First-principles data

PtPdAu6 (#123), biaxial ε∥ = -2.4%, (001) plane / PBE / lattice strain perpendicular to the (001) planes: 4.207 %
SnHfSi2O8 (P3m1) / PBEsol / mass per unit volume: 3.010 g/cm^3 / ⟨dNN⟩: 1.732 angstrom / lattice parameter a: 5.528 angstrom / c-axis length: 10.03 angstrom / mean bond length between the Hf site and its 4 nearest neighbours: 1.898 angstrom
YRh3C (#221), uniaxial strain ∥ [111]: -1.5% / PBEsol / lattice parameter a: 4.115 angstrom / mass per unit volume: 9.763 g/cm^3 / ⟨dNN⟩: 2.224 angstrom / smallest first-neighbour distance of rhodium: 2.058 angstrom / longest Rh bond length in the first coordination shell: 2.058 angstrom / average lateral strain: 0.511 %; vs experiment: unstrained YRh3C (Pm-3m): a = 4.126 Å (powder)
Li2BiNbO6 (#146) / HSE06@PBE / calculated Eg^dir: 2.848 eV
corundum-type In2O3 (#167), (11-20) plane strained biaxially by +2%, remaining dimensions unchanged / PET-OMat-S+D3(BJ) (machine-learned potential) / strain-induced change in total energy: 10.36 meV per atom / avg. in-plane stress (+ = tension): 6.072 GPa
LaAl2Ge2 (P-3m1), -1.5% biaxial strain in the (0001) plane / PBEsol / mean atomic volume: 21.6 A^3/atom; vs experiment: unstrained LaAl2Ge2 (P-3m1): volume = 22.43 Å³/atom (diffraction)
SrFBr (P63/mmc) / PBEsol / mean atomic volume: 22.2 A^3/atom
HgZn3O4 (#156) / SevenNet-0 (machine-learned potential) (remark: without LO-TO splitting) / ω_max(Γ): 533 1/cm
Mn3Ni3AsP2 (#174), biaxial ε∥ = +2.4%, (0001) plane / PBEsol / mean atomic volume: 11.6 A^3/atom
CdSn5O6 (#8) / WC (remark: doubtful: it includes the strain energy of another functional's geometry) / heat of formation: -1.24 eV/atom
Mo2CuAl5 (P4/mmm) / PBE / mean atomic volume: 14.8 A^3/atom
BaHgPb (#12) / PBEsol / calculated E_gap: 0.00 eV
VSiC2 (P3m1), +1.6% biaxial strain in the (0001) plane / r2SCAN+rVV10 / near-Fermi-level density of states (DOS, window half-width ≈ 0.2 eV): 0.338 states/eV per atom
KZnCO3F (P-6m2) / r2SCAN / average electron effective mass: 0.42 m₀
AgCu2Al2 (#160) / EAM (force field) / mean atomic volume: 15.0 A^3/atom
cristobalite-type BPO4 (#82), (001) plane strained biaxially by +1.6%, remaining dimensions unchanged / PBEsol (remark: without LO-TO splitting) / ω_max(Γ): 1104 1/cm